First-principles data

1. rock-salt ScN in Fm-3m: WC bulk elastic modulus 214 GPa [lab value: bulk modulus 221 GPa (powder, synchrotron XRD in a diamond anvil cell to 53.9 GPa)]